Crystal, Space group, System, Functional, Remark, Result, lab value
Ru3IrO8, "Cmmm, No. 65", "+2% biaxial strain in the (010) plane, other dimensions held", GGA-PBE, -, DOS within ~0.4 eV of EF 0.611 states/eV per atom; energy difference ΔE with respect to the unstrained lattice 17.09 meV per atom; half-trace of the in-plane stress tensor (compression negative) 12.60 GPa, -
MgGa2GeN4, "Pmm2, No. 25", +2% biaxial strain in the (001) plane, GGA-PBEsol, -, energy difference ΔE with respect to the unstrained lattice 5.872 meV per atom; half-trace of the in-plane stress tensor (compression negative) 4.027 GPa, -
Cd2MnTe3, "Cm, No. 8", +1% uniaxial strain along [010], LDA, doubtful, mh* (harmonic average over directions) 0.290 m_e, -
Mn2Cu3Ni3, "P4mm, No. 99", -, GGA-PBEsol, -, mass per unit volume 8.726 g/cm3; mean NN distance 2.484 angstrom; a 3.587 angstrom; unit-cell edge length c 7.047 angstrom; mean Cu-site bond distance (CN = 12) 2.539 angstrom, -
TiTaRuAl, P4mm, on the lattice of TiTaRuCo, GGA-PBE, -, mean NN distance 2.619 angstrom; mean Al-site bond distance (CN = 14) 2.863 angstrom, -
Ti2CH, R-3m, on the lattice of Hf2CH, GGA-PBEsol, -, mean NN distance 2.240 angstrom; mean Ti-site bond distance (CN = 6) 2.298 angstrom, -
wurtzite ZnS, "P6_3mc, No. 186", +1% biaxial strain in the (10-10) plane, Stillinger-Weber (force field), -, atomic volume 19.9 Å3/atom, unstrained ZnS (P63mc): volume 19.81 Å³/atom (diffraction)
Mg2PBr, "P-6m2, No. 187", +3% shear strain between [1-100] and [11-20], GLLB-SC, doubtful, mh* (harmonic average over directions) 1.054 m_e, -
CaRuO2Te, P4/mmm, -, SevenNet-l3i5 (machine-learned potential), -, lowest zone-center optical phonon frequency (negative if imaginary) -179.5 cm⁻¹, -
Ga5SbP4As2, "Cm, No. 8", -, r²SCAN, -, calculated Eg (direct) 0.981 eV, -
GeAl, "Cmmm, No. 65", -, rev-vdW-DF2, doubtful: it includes the strain energy of another functional's geometry, formation energy 0.19 eV atom⁻¹, -
alpha-LiMgP, -, +0.5% uniaxial strain along [110], GGA-PBEsol, -, atomic volume 17.8 Å3/atom, -
FeZrPTe2, -, sheet, GGA-PBEsol, -, mean NN distance 2.508 angstrom; out-of-plane distance between the outermost atoms 5.759 angstrom; a 3.645 angstrom; mean Fe-site bond distance (CN = 6) 2.422 angstrom, -
NaSb, "P4/mmm, No. 123", +1% biaxial strain in the (001) plane, PET-OMat-S (machine-learned potential), -, atomic volume 26.7 Å3/atom, unstrained NaSb (P21/c): volume 29.80 Å³/atom (diffraction)
KLiTa2O6, "R3, No. 146", +1.2% biaxial strain in the (0001) plane, rev-vdW-DF2, -, effective mass of electrons 0.67 m_e, -
ZrTaC2, "P4/mmm, No. 123", -, r²SCAN, -, lowest zone-center optical phonon frequency (negative if imaginary) 190.5 cm⁻¹, -
Sb, Pm-3m, started as Pm-3m, LDA, -, relative energy E_rel (reference: R-3m structure) 0.00 meV per atom, -
NdSb, "I4/mmm, No. 139", +1.5% shear strain between [100] and [001], GGA-PBEsol, -, DOS within ~0.4 eV of EF 2.778 states/eV per atom; largest local spin magnetic moment μ_spin 3.004 Bohr magnetons; energy difference ΔE with respect to the unstrained lattice 0.290 meV per atom; shear component of the stress tensor 0.202 GPa, "unstrained NdSb (antiferromagnetic phase of rock salt structure, Fm-3m): ordered moment 2.9 μB (for Nd)"
wurtzite MgS, "P6_3mc, No. 186", -0.8% biaxial strain in the (0001) plane, GGA-PBE, -, atomic volume 22.9 Å3/atom, unstrained MgS (Fm-3m): volume 17.61 Å³/atom (diffraction)
M-type LuTaO4, C2/c, -, GGA-PBE, -, calculated bandgap energy 4.08 eV, -
ordered AlP0.6As0.4, "R3m, No. 160", -, GGA-PBE, -, calculated Eg (direct) 2.241 eV, -
ordered Mg0.2Zn0.8O, "Imm2, No. 44", +2.4% uniaxial strain along [010], GGA-PBEsol, -, energy difference ΔE with respect to the unstrained lattice 2.209 meV per atom; uniaxial tensile stress (negative in compression) 2.519 GPa, -
ordered Sn0.75Ge0.25O, "Cm, No. 8", at 3 GPa, rVV10, -, atomic volume 16.4 Å3/atom, -
Ba2ZrPbO6, "Fm-3m, No. 225", -3% biaxial strain in the (001) plane, r2SCAN+rVV10, -, effective mass of electrons 0.37 m_e, -
MgAg2Al, Fm-3m, -, GGA-PBE, -, calculated bandgap energy 0.00 eV, -
HfGeSiN4, "Cm, No. 8", +2.4% biaxial strain in the (001) plane, HSE06@PBE, -, calculated bandgap energy 2.30 eV, -
GaB3N2As2, "Pmm2, No. 25", -, LDA, doubtful: the gap is so narrow that the bands may be inverted, mh* (harmonic average over directions) 0.236 m_e, -
CaIn2P2, "P6_3/mmc, No. 194", -, RPBE, without LO-TO splitting, maximum zone-center phonon frequency (no LO-TO splitting) 282 cm⁻¹, -
CdZn3S2Te2, "Cmm2, No. 35", +1.5% uniaxial strain along [001], r²SCAN, -, maximum distance from S to its first-shell neighbors 2.571 angstrom; avg. transverse strain εT -0.548 %, -
rock salt TiC, -, at 12 GPa, PET-OMat-S (machine-learned potential), -, atomic volume 9.8 Å3/atom, TiC (Fm-3m) at ambient pressure: volume 10.13 Å³/atom (diffraction)
purple plague (AuAl2), Fm-3m, -1.5% uniaxial strain along [001], GGA-PBEsol, without LO-TO splitting, maximum zone-center phonon frequency (no LO-TO splitting) 279 cm⁻¹, -
GaAsP2, -, "sheet, +1.5% uniaxial strain along a shortest lattice vector", r²SCAN, doubtful, electron affinity (EA) 5.43 eV, -